Simulation summary

With r2SCAN+rVV10, we obtain for NiSeO₃ [Pnma] (remark: not the ground state) a calculated widest gap near the Fermi level of 2.295 eV and a calculated gap between filled and empty levels of 2.295 eV. Calculations on neutral antisite tin on the silicon sublattice (next to 2 C) in GeSi₃C₃Sn [C2] (supercell size: 32 atoms, reference: pure elements) with HSE yield a formation energy of 2.28 eV. With MACE-MPA-0 (machine-learned potential), we obtain for a substitutional niobium impurity at the zirconium site (site 3 of 3) in Zr₃SSe₃Te₂ [P3m1] (1 of 12 replaced) (remark: doubtful: it includes the strain energy of another functional's geometry) a substitution energy of 2.06 eV. Calculations on Sc₂InN₃ [C2/c] with r2SCANh yield a calculated widest gap near the Fermi level of 2.440 eV and a calculated gap between filled and empty levels of 2.440 eV. With r2SCAN+rVV10, we obtain for Sb₂AsS₂ [C2/m] a calculated widest gap near the Fermi level of 0.368 eV and a calculated gap between filled and empty levels of 0.368 eV. Calculations on the (100) surface plane of U₂Pd₂Sn [P4/mbm] (film 3.7 angstroms in thickness) with GAM (remark: doubtful) yield a work function of 3.63 eV. With r2SCAN+rVV10, we obtain for Mg₃Hf₂ZrNi₃ [Amm2] a volume of 16.8 Å³ per atom. Calculations on the (001) surface plane of NbPtSi [Pnma] (film 7.4 angstroms in thickness) with DFT-LDA yield a work function of 4.51 eV. Calculations on CsHgBrI₂ [P2₁/m] with r²SCAN yield a calculated band gap of 2.46 eV. With PET-OMAD-S (machine-learned potential), we obtain for the (11-20) surface of Hg2Zn3Se2Te3 [R3m] (4.3 Å film) a surface energy of 0.22 J/m². Calculations on Pt₃Ag₅ [P4/mmm] with GGA-PBEsol yield an elastic constant C33 of 196.1 GPa, an elastic constant C44 of 62.79 GPa, a Poisson's ratio (Hill average) of 0.372, a longitudinal speed of sound in a polycrystal of 3.898 km/s, a transverse speed of sound in a polycrystal of 1.759 km/s and an elastic Debye temperature of 234.6 K. Calculations on ZrTa2N [P4/nmm] with r²SCAN yield a density of states within about 0.2 eV of the Fermi level of 0.616 states/eV per atom. Calculations on Ca₂SnO₄ [Pbam] with HSE yield a lattice constant a of 5.746 Å, a lattice constant b of 9.757 Å, a lattice constant c of 3.266 Å, a density of 4.767 g/cm³, a mean distance to the nearest neighbour of 2.153 Å and a mean distance from O to its nearest neighbour of 2.083 Å. When it is measured, a = 5.754, b = 9.702, c = 3.266 Å (diffraction, on the paper's own axes). Calculations on a substitutional indium impurity at the aluminum site in B2 CoAl [Pm3̄m] (1 of 16 replaced) with r2SCAN+SOC yield a density of states within about 0.4 eV of the Fermi level of 0.477 states/eV per atom. With optPBE-vdW, we obtain for a neutral oxygen interstitial in Ba₂CuWO₆ [I4/mmm] (30-atom simulation cell) a calculated widest gap near the Fermi level of 1.174 eV and a calculated gap between filled and empty levels of 0.000 eV. With r2SCAN+D3(BJ), we obtain for a neutral vacant germanium site in MgGeP₂O₈ [C2/m] (supercell size: 48 atoms, reference: pure elements) a formation energy of 11.63 eV. With GGA-PBEsol, we obtain for a slab cut parallel to the (001) plane of FeCoNi (roughly 11 angstroms thick, using the ordered phase's crystallographic axes) a lattice constant a of 3.989 Å, a lattice constant b of 4.291 Å, a mean distance to the nearest neighbour of 2.394 Å and a height between the outermost atoms of 9.707 Å. Calculations on a 2D form of In₂SeS [Pmn2₁] (thickness of 3 layers) with r2SCAN+D3(BJ) yield an electron affinity of 4.53 eV. With r²SCAN, we obtain for a neutral Mg vacancy in MgPd4Zn3 [P4/mmm] (32-atom cell) a mean outward shift of the defect site's first shell of neighbours of -0.046 Å and a largest shift of a host atom of 0.059 Å. With r²SCAN, we obtain for neutral antisite magnesium on the palladium sublattice (site 1 of 4) in Mg₂Pd₉Au [P4/mmm] (supercell size: 24 atoms, reference: pure elements) a formation energy of -1.63 eV. Calculations on a neutral vacant nitrogen site (site 1 of 2) in Ta₂N [P3̄1m] (27-atom host supercell, N-rich regime) with SevenNet-0 (machine-learned potential) yield a formation energy of 2.86 eV. Calculations on Sr4Ag2Cu2BiAs3 [Imm2] with GGA-PBEsol yield a formation energy of -0.69 eV per atom. With SevenNet-0+D3(BJ) (machine-learned potential), we obtain for a neutral vacant gallium site (site 4 of 7) in Ga₇AlAs₇Sb [R3m] (supercell size: 48 atoms, reference: pure elements) a formation energy of 2.27 eV. Calculations on Si substituting for As in MoAs [P3m1] (1 in 18) with r2SCAN+SOC yield a density of states within about 0.4 eV of the Fermi level of 0.459 states/eV per atom.